Simulation summary

## Mn3HF5 in I41md
a test of r²SCAN+U's magnetic order (no splitting calculated) results
HSE06 mean altermagnetic band splitting: 0.000 eV

## Rb<sub>6</sub>Fe<sub>2</sub>Ge<sub>5</sub>As<sub>7</sub> in #160
GGA-PBEsol results
ΔH<sub>f</sub>: -0.2 eV per atom

## CrTaOF<sub>5</sub> in #1
r²SCAN+U results
theoretical density: 4.50 g cm⁻³

## BaLaScHfO<sub>6</sub> in #216
r²SCAN results
theoretical density: 7.06 g cm⁻³
decomposition energy (negative if stable): 115 meV atom⁻¹
cohesive energy E<sub>c</sub>: 6.97 eV per atom

## Na<sub>5</sub>Mn<sub>3</sub>F<sub>12</sub> in #2
r²SCAN+U results
theoretical density: 3.36 g cm⁻³
decomposition energy (negative if stable): 2 meV atom⁻¹

## CsTl<sub>2</sub>SbTe<sub>4</sub> in #121
r²SCAN+rVV10 results
theoretical density: 6.37 g cm⁻³
cohesive energy E<sub>c</sub>: 2.70 eV per atom

## LaGdMgHfO<sub>6</sub> in #4
r²SCAN results
theoretical density: 7.74 g cm⁻³
decomposition energy (negative if stable): 29 meV atom⁻¹
cohesive energy E<sub>c</sub>: 6.92 eV per atom

## KTiMnH<sub>7</sub> in #12
GGA-PBE results
largest atom-resolved magnetic moment: 0.16 Bohr magnetons
magnetization: 0.00 T
energy gain of the FM state over the most stable alternative spin configuration: -1 meV per magnetic atom

## EuCr<sub>2</sub>Si<sub>2</sub> in #139
r²SCAN results
cell volume per atom: 18 Å3/atom

## KSbB<sub>2</sub>O<sub>6</sub> in #9
PBEsol, Reuss's bound at 300 K results
Reuss-averaged bulk modulus at 300 K (PBEsol): 53.1 GPa

## LiGd<sub>2</sub>SbO<sub>6</sub> in #14
GGA-PBE results
cell volume per atom: 13 Å3/atom

## LuOs<sub>2</sub> in #227
GGA-PBE results
magnetic moment: 0.0 Bohr magnetons per atom

## MgSiN2 in P41212
r²SCAN results
magnetic moment: 0.0 Bohr magnetons per atom

## ordered Mg<sub>0.5</sub>Zn<sub>0.5</sub>CuAs in #99
HSE results
magnetic moment: 0.0 Bohr magnetons per atom

## KAu in #221
GGA-PBE results
cell volume per atom: 32 Å3/atom

## K<sub>3</sub>BP<sub>2</sub> in #71
GGA-PBE results
magnetic moment: 0.0 Bohr magnetons per atom

## VAuAl in #194, spin polarization neglected
r²SCAN results
cell volume per atom: 15 Å3/atom

## Ca<sub>2</sub>FeO<sub>4</sub> in #14, double counting: following, kelvin: 600
PBEsol+DMFT at 600 K results
relative spectral weight of the magnetic ions at the poorer edge of that gap: 0.0 %

## K2SnI6 in Fm-3m
r²SCAN+rVV10 results
cell volume per atom: 42 Å3/atom

## ScWC in #129
GGA-PBE results
ΔH<sub>f</sub>: 0.2 eV per atom

## Zr<sub>2</sub>Pd<sub>2</sub>Sn in #136
r²SCAN results
theoretical density: 8.89 g cm⁻³
decomposition energy (negative if stable): 39 meV atom⁻¹
cohesive energy E<sub>c</sub>: 5.32 eV per atom
density of states at the Fermi energy: 0.58 per eV per atom

## Sn2GeSi in I-42d
r²SCAN results
ΔH<sub>f</sub>: 0.1 eV per atom

## Fe<sub>6</sub>Rh<sub>2</sub>N in #65
r²SCAN results
largest atom-resolved magnetic moment: 3.15 Bohr magnetons
magnetization: 2.01 T
absolute spin polarisation at the Fermi level: 28 %
energy gain of the FM state over the most stable alternative spin configuration: 16.7 meV per magnetic atom

## SrZn<sub>2</sub> in #191
r²SCAN results
compression modulus: 39 GPa

## ordered AsSe<sub>3</sub>S<sub>3</sub> in #155
HSE results
calculated minimum direct band gap: 2.19 eV

## Al(OH)F<sub>2</sub>·H<sub>2</sub>O in #36
r²SCAN+rVV10, harmonic results
r2SCAN-calculated lowest optical vibrational frequency at Γ (minus sign for imaginary modes): 107 cm^-1
highest zone-centre mode frequency from r²SCAN, neglecting LO–TO splitting: 3466 cm^-1
lowest cell-doubling phonon frequency (r2SCAN, negative if imaginary): 19 cm^-1
frequency of the leading phonon instability in r²SCAN (negative, 0 if no mode is unstable): 0 cm^-1
max. phonon freq. (r2SCAN): 3482 cm^-1
avg. phonon freq. (DFT, r2SCAN): 880 cm^-1

## MnO<sub>2</sub> in #84
r²SCAN results
cell volume per atom: 14 Å3/atom
measured: MnO2 (P42/mnm): volume 9.25 Å³/atom (diffraction)

## NaEuGdF<sub>6</sub> in #143
GGA-PBE results
largest atom-resolved magnetic moment: 6.68 Bohr magnetons
magnetization: 0.00 T
energy gain of the FM state over the most stable alternative spin configuration: -13 meV per magnetic atom

## Ni<sub>2</sub>O<sub>3</sub>(ClO<sub>4</sub>) in #147
r²SCAN results
ΔH<sub>f</sub>: -0.5 eV per atom

## spinel MnFe<sub>2</sub>O<sub>4</sub>
GGA-PBE results
ΔH<sub>f</sub>: -1.3 eV per atom
measured: formation enthalpy -293.5 kcal/mol (spinel, 298 K, galvanic cell EMF)

## Tl<sub>2</sub>CdSnTe<sub>4</sub> in #121
HSE results
cell volume per atom: 34 Å3/atom
measured: volume 32.02 Å³/atom (175 K, diffraction)

## YRhB in P-6m2
r²SCAN results
cell volume per atom: 16 Å3/atom